DFT results

* KInO2 (potassium indium oxide) in R-3m, zinc substitutional on indium (ZnIn), 1 out of 7: DFT-PBEsol total spin moment m_s of the cell 1 Bohr magnetons, maximum local spin moment 0.129 Bohr magnetons
* ZrPdIn2 in Cmcm, (001) surface, 6.9 Å film: hybrid DFT (HSE06) calculated band gap 0.00 eV
* La2Sc2Bi2P in I4/mmm, (100) surface, 9.7 Å film: DFT-PBEsol electronic density of states near the Fermi level (within about 0.2 eV) 1.153 states/eV per atom
* Fe2AlGe in Pm-3m, Pb substituting for Ge (site 1 of 2), 1 in 8: DFT (r2SCAN) (remark: doubtful: the cells may be in different spin or electronic states, so their differences needn't come from the stated change) unit-cell parameter a 5.767 angstrom, mean dopant–neighbour distance over the 8 closest atoms 2.550 angstrom, atomic volume change ΔΩ/Ω_0 4.977 %
* Li2HfTeO6 in R3: hybrid DFT (HSE06) unit-cell parameter a 5.150 angstrom, unit-cell parameter c 13.81 angstrom [experiment: a = 5.164, c = 13.782 Å (powder XRD)]
* Pd4Au4Bi intermetallic in C2/m: hybrid DFT (HSE06) calculated band gap 0.00 eV
* Pt3Si in C2/m, (110) surface, 9.1 Å film: DFT-PBEsol electron work function 5.49 eV
* HCoOCl in P63mc, (11-20) surface, 8.2 Å film: DFT-PBEsol ionization potential (IP) 5.41 eV